Computed values

| compound | space group | system | theory | remark | result | experiment |
|---|---|---|---|---|---|---|
| Sc2CuAu3 | P4mm | (100) surface, ending in half a plane of ScCuAu over ScAu2 | DFT (r2SCAN) | - | outer atoms move out from slab middle (Sc) -0.20 Å; outer atoms move out from slab middle (Cu) -0.31 Å; outer atoms move out from slab middle (Au) -0.07 Å | - |
| hexagonal WC | - | dilute carbon-site fluorine | DFT (r2SCAN) | - | heat of solution at saturation 3.54 eV; change of volume 2.7 Å³ per solute atom | - |
| MgNiGe | Pnma | (1 0 1) surface, Mg<sub>2</sub>Ge-terminated, with Ni beneath | DFT (r2SCAN) | - | tensile surface stress averaged over directions 0.5 N/m | - |
| Y<sub>3</sub>GaS<sub>6</sub> | Cmc2<sub>1</sub> | - | DFT (r2SCAN) | - | theoretical band gap 2.50 eV | band gap = 2.88 eV (powder, optical absorption edge) |
| MgGa<sub>2</sub> | P6<sub>3</sub>/mmc | (10-10) surface, terminated by half a layer of Mg, with Ga beneath | DFT (r2SCAN) | - | work function 3.90 eV | - |
| CaNi<sub>2</sub>Fe(PO<sub>4</sub>)<sub>3</sub> | Imma | calcium vacancy hopping, ion charge: 2, path: the easiest | HSE06 on a learned potential's paths | - | migration barrier 0.90 eV | - |
| SnB<sub>4</sub>O<sub>7</sub> | Pmn2<sub>1</sub> | (1 0 0) surface, SnO-terminated, with B beneath, from the bulk band edges | hybrid DFT (HSE06) | - | electron affinity 0.82 eV | - |
| RhSnS | P2<sub>1</sub>/c | sulfur-site phosphorus, at the allowed chemical potentials that minimize its formation energy | r2SCAN with HSE06 band edges | - | formation energy with Fermi level at valence band top (charge 0) 1.64 eV; formation energy with Fermi level at valence band top (charge -1) 1.65 eV | - |
| CoV<sub>2</sub>Se<sub>4</sub> | C2/m | (4 0 -1) surface, terminated by Co<sub>0.5</sub>Se<sub>0.5</sub> (out of CoSe<sub>2</sub>), with half a layer of V, half a layer of Se, half a layer of Se, half a layer of V, Co<sub>0.5</sub>Se<sub>1.5</sub> (out of CoSe<sub>2</sub>) and V beneath | DFT (r2SCAN) | - | surface energy 0.57 J/m² | - |
| Ru<sub>0.367</sub>Ge<sub>0.633</sub>Te | R3m | random solid solution | r2SCAN+rVV10 | The cell didn't keep the structure that is given, since its atoms moved up to 1.5 Å from their sites, so its values are those of a distorted form | mixing energy -14.9 meV/atom; interaction parameter -0.129 eV per shared site; net spin moment 0.00 μB/atom; density 7.24 g/cm³; volume above Vegard's law -0.9 % | - |
| CdZn3S4 | P-43m | Zn vacancy | r2SCAN with HSE06 band edges | - | transition level above valence band (+2/0) 0.59 eV; transition level below conduction band (+2/0) 2.35 eV; transition level above valence band (-1/-2) 1.22 eV; transition level below conduction band (-1/-2) 1.72 eV | - |
| MgGa<sub>2</sub>SnN<sub>4</sub> | I-42m | (1 1 0) surface, Ga<sub>2</sub>N<sub>2</sub>-terminated, with MgSnN<sub>2</sub> beneath, from the bulk band edges | hybrid DFT (HSE06) | - | ionization potential 6.85 eV | - |
| ordered ZnTe<sub>0.5</sub>Se<sub>0.5</sub> | R3m | tellurium antisite on the zinc site, 3a position with (x, y, z) = (0, 0, 0) | hybrid DFT (HSE06) | - | transition level above valence band (-1/-2) 1.16 eV; transition level below conduction band (-1/-2) 0.39 eV | - |
| BaTi5O11 | P21/c | F on O's site, site 4e at 0.21 0.57 0.67, in the growth that favours it most | r2SCAN with HSE06 band edges | further charges may be stable | formation energy with Fermi level in mid gap -1.12 eV | - |
| clathrate-I Na<sub>4</sub>Si<sub>23</sub> | - | (1 0 0) surface, terminated by Na<sub>2</sub>Si<sub>6</sub> (out of Na<sub>3</sub>Si<sub>6</sub>), with 2 Si beneath | DFT (r2SCAN) | - | work function 3.84 eV | - |
| ordered In<sub>0.5</sub>Al<sub>0.5</sub>N | Pmc2<sub>1</sub> | (1 0 0) surface, AlN-terminated, with InN beneath, from the bulk band edges | hybrid DFT (HSE06) | - | ionization potential 6.61 eV | - |